DFT results

NbNaCs₂OF₅ (I4mm), +0.5% uniaxial strain along [110] / SevenNet-0 (machine-learned potential) / average volume per atom 18.2 Å3/atom
cadmium(II) sulfide (CdS) (R3m), +3% uniaxial strain along [1-100] / HSE06 / average volume per atom 25.8 Å3/atom [observed: unstrained CdS (F-43m): volume 24.81 Å³/atom (diffraction)]
chalcopyrite MgSiP2 (I-42d) / GAM / average volume per atom 20.7 Å3/atom [observed: volume 20.65 Å³/atom (diffraction)]
Ge₂SnSSe₂ (Imm2) / optB88-vdW / average volume per atom 24.4 Å3/atom